With GGA-PBE, we obtain for Cd2ZnTe3 (space group Cmc2_1, orthorhombic) (under biaxial strain of +2% in the (010) plane, other dimensions fixed) a hole mass (harmonic mean over directions) of 0.160 m_e, an energy relative to the unstrained cell of 7.539 meV/atom and a mean in-plane stress, positive in tension of 1.628 GPa.
With GGA-PBEsol, we obtain for Ba3ZrTi2O9 (space group Pmm2, orthorhombic) (+2% [001] uniaxial strain) an energy relative to the unstrained cell of 2.143 meV/atom and a uniaxial stress, positive in tension of 2.631 GPa.
With GGA-PBE, we obtain for RuCoNiSi6 (space group P3m1) (+2% biaxial strain in the (0001) plane) a density of states within about 0.2 eV of the Fermi level of 0.373 states/eV per atom.
With HSE, we obtain for Ba3Ti2SnO9 (space group Pmm2) a theoretical band gap of 3.4 eV.
With GGA-PBE, we obtain for tetragonal CaTiO3 (space group I4/mcm, tetragonal) an energy relative to the Cmcm structure of 6.70 meV/atom.
With r2SCAN+rVV10, we obtain for NbPtSe4 (space group P2/m, monoclinic) a mean distance from the Nb site to its 6 nearest neighbours of 2.603 Å.
With SevenNet-l3i5 (machine-learned potential), we obtain for Ag2BC2 (space group I4/mmm) (remark: without LO-TO splitting) a top optical phonon of 1278 cm⁻¹.
Calculations on Ba2PCl (space group R-3m, rhombohedral) ((10-10) biaxial strain, ε = +3%) with SevenNet-l3i5 (machine-learned potential) yield an energy relative to the unstrained cell of 9.828 meV/atom and a mean in-plane stress, positive in tension of 1.331 GPa.
Calculations on Gd2CF2 (space group P-3m1, trigonal) with SevenNet-l3i5 (machine-learned potential) yield a volume of 16 Å³ per atom.
Calculations on RhCo7 (space group C2/m, monoclinic) (+1% [001] uniaxial strain) with GGA-PBEsol yield a volume of 11 Å³ per atom.
With rev-vdW-DF2, we obtain for Pd3AlPb2I2 (space group Imm2) a volume of 26 Å³ per atom.
Calculations on ordered MoS0.75SeTe0.25 (space group P3m1, trigonal) with r2SCAN+rVV10 yield a theoretical smallest direct gap of 1.064 eV.
Calculations on Ti3V3Al2C4 (space group P3m1) with PET-OMAD-S (machine-learned potential) yield a shear modulus (Hill average) of 123.2 GPa, a Young's modulus (Hill average) of 298.2 GPa, an elastic constant C11 of 327.7 GPa, an elastic constant C12 of 89.87 GPa, an elastic constant C13 of 101.0 GPa and an elastic constant C33 of 304.4 GPa.
Calculations on double perovskite Ba2CaIrO6 ([001] axis strained by +2.4%, remaining dimensions unchanged) with GGA-PBE (remark: not the ground state) yield a largest spin moment on one atom of 1.134 μB, an energy relative to the unstrained cell of 4.964 meV/atom and a uniaxial stress, positive in tension of 4.447 GPa.
With PBE+D3(BJ), we obtain for TaReS2Te2 (space group P-6m2) a volume of 20 Å³ per atom.
Calculations on AgNi5Sn2 (space group Pm) with DFT-LDA yield a volume of 13 Å³ per atom.
Calculations on TiSiC2 (space group P6_3mc, hexagonal) with AM05 yield a mean electron mass of 0.68 electron masses.
With r²SCAN, we obtain for ordered Hf0.5Zr0.5N (space group P-3m1, trigonal) (-1.5% [11-20] uniaxial strain) a mean transverse strain of 0.313 %.
With rev-vdW-DF2, we obtain for WMoSe2Te2 (space group Cm) (+1.2% uniaxial strain along [010]) a hole mass (harmonic mean over directions) of 1.372 m_e, an energy relative to the unstrained cell of 1.375 meV/atom and a uniaxial stress, positive in tension of 1.627 GPa.
Calculations on RuPdGe2 (space group Pmn21) (-1.5% biaxial strain in the (100) plane) with GGA-PBE yield an energy relative to the unstrained cell of 6.245 meV/atom and a mean in-plane stress, positive in tension of -4.232 GPa.
With r²SCAN, we obtain for K2NiAs2O7 (space group P2_12_12, orthorhombic) a largest spin moment on one atom of 1.690 μB.
With PET-MAD-S 1.6 (machine-learned potential), we obtain for GeSi4C5 (space group Imm2) a shear modulus (Hill average) of 170.7 GPa and a Young's modulus (Hill average) of 398.9 GPa.
With MS2, we obtain for TiWCN (space group R3m, rhombohedral) (under 6 GPa) a volume of 10 Å³ per atom.
With GGA-PBEsol, we obtain for InGaNSb (space group P3m1, trigonal) ((0001) biaxial strain, ε = -1%) a lattice constant a of 3.832 Å, a lattice constant c of 6.657 Å, a density of 6.284 g/cm³, a mean distance to the nearest neighbour of 2.176 Å, a shortest distance from Sb to its first shell of neighbours of 2.570 Å and a longest distance from Sb to its first shell of neighbours of 2.883 Å.
Calculations on a sheet of ZrSSe with GGA-PBEsol (remark: without LO-TO splitting) yield a top optical phonon of 320 cm⁻¹.
With GGA-PBEsol, we obtain for La2PbSnO6 (space group R-3, rhombohedral) (remark: without LO-TO splitting) a top optical phonon of 589 cm⁻¹.
With GLLB-SC, we obtain for a 2D slab of WSeTe (remark: doubtful: the result may have an error that comes from the set-up or the analysis) a mean electron mass of 0.42 electron masses.
Calculations on diamond cubic Si (space group Fd-3m) with Tersoff (force field) (remark: without LO-TO splitting) yield a top optical phonon of 536 cm⁻¹. Experiment gives Si (Fd-3m) a highest zone-centre phonon of 520.4 cm⁻¹ (diamond cubic, Raman spectroscopy).
Calculations on a 2D slab of CoCrCl6 (+4% uniaxial strain along the shortest lattice vector) with GGA-PBEsol yield an ionization potential of 6.4 eV.
With PBE+D3(BJ), we obtain for ordered In0.5Ga0.5Se0.5Te0.5 (space group R3m, rhombohedral) ((0001) biaxial strain, ε = +2.4%) (remark: doubtful: the gap is so narrow that the bands may be crossed or inverted) a theoretical smallest direct gap of 0.204 eV.
Calculations on Ni2Co3AgAl6 (space group P-3m1, trigonal) with GGA-PBE yield an energy of formation of -0.4 eV per atom.
With PBE+D3, we obtain for ordered Mg0.5Zn0.5O (space group Cmmm, orthorhombic) ((001) biaxial strain, ε = -0.8%) a theoretical smallest direct gap of 2.026 eV. Experiment gives Mg0.5Zn0.5O (alloy, P63mc) a band gap of 4.5 eV (film).